First-principles data

compound, symmetry, system, measured, method, remark, result
Ga3SeS2, "Cm, No. 8", "2D slab, 2 layers", -, HSE06+D3(BJ), doubtful, EA 3.3 eV
Ti2RhPtAg2Al2, "P-4m2, No. 115", -, -, PET-OMat-S (machine-learned potential), -, volume per atom 16 A^3/atom
Al3BNP3 (010), "Cm, No. 8", 8.7 Å film, -, r2SCAN+D4, -, surface energy γ 0.7 J/m^2
BaNiO3 (barium nickelate), "P6_3mc, No. 186", "Be_Ni center, 1 in 6", -, HSE06, doubtful: it includes the strain energy of another functional's geometry, substitution energy 0.3 eV
MnCo6P4, "P-6m2, No. 187", -, -, r2SCAN, -, mean density of states in a window of roughly ±0.4 eV centred on E_F 0.488 states/eV per atom; spin polarization near the Fermi level -27.69 %; maximum site-projected spin moment 3.970 μB
AuCu3-type YbIn3, -, -, volume = 24.60 Å³/atom (diffraction), PBEsol, -, volume per atom 24 A^3/atom
SrAg2In5, "Immm, No. 71", -, -, BEEF-vdW, doubtful: it includes the strain energy of another functional's geometry, ΔH_f -0.1 eV/atom
Ag3AsSe4 (100), "Pmn2_1, No. 31", 4.0 Å film, -, PBEsol, -, EA 4.8 eV
TaPd6Te, P4/mmm, "neutral Pd vacancy (next to 8 Pd and 4 Te), 32-atom cell, from the pure elements", -, PBEsol, -, defect formation energy 0.6 eV
Mo9Pt2Ag, "P2/m, No. 10", "Nb_Mo center (site 2 of 4), 1 in 18", -, PET-OMAD-S (machine-learned potential), -, substitution energy -0.3 eV
PtCu3, P63/mmc, "Ga substituting for Pt, 16.7% Ga", -, HSE06, -, mean density of states in a window of roughly ±0.4 eV centred on E_F 0.210 states/eV per atom
TaNb2W8, C2/m, "(001) surface, 13.7 Å film", -, HSE06, doubtful: it includes the strain energy of another functional's geometry, surface energy γ 3.8 J/m^2